Simulation summary

| formula | space group | system | expt. | theory | V/N [Å³/atom] |
|---|---|---|---|---|---|
| tetragonal Ag2BaSb2 | I4/mmm, no. 139 | - | - | PBEsol | 26.5 |
| PdTe2 | P-3m1 | - | volume 23.90 Å³/atom (113 K, diffraction) | optB88-vdW | 26.5 |
| Ta4WRu3 | P4/mmm | - | - | PBEsol | 15.7 |
| hexagonal Ag2Ca | P6/mmm, no. 191 | - | Ag2Ca (Imma): volume 23.05 Å³/atom (diffraction) | PBEsol | 22.6 |
| tetragonal BaCu3Si | P4/nmm, no. 129 | - | - | r²SCAN | 19.0 |
| CuBSeS | P-4 | 2 + 2 superlattice | - | rSCAN | 15.4 |
| In2Ga2P2AsSb | C2 | 1 + 1 superlattice | - | r²SCAN | 25.6 |
| tetragonal LaN2V | P4/mmm, no. 123 | - | - | HISS | 13.7 |
| YLuCr2O8 | I-4m2 | 1 + 1 superlattice | - | r²SCAN | 13.0 |
| tetragonal BiCoIn2La | P4/mmm, no. 123 | - | - | HSE06 | 25.5 |
| tetragonal Ir2TaV | P4/mmm, no. 123 | 3/3 superlattice | - | SOGGA | 14.4 |
| monoclinic GeLi2Se3 | Cc, no. 9 | - | - | PET-OMAD-S (machine-learned potential) | 23.2 |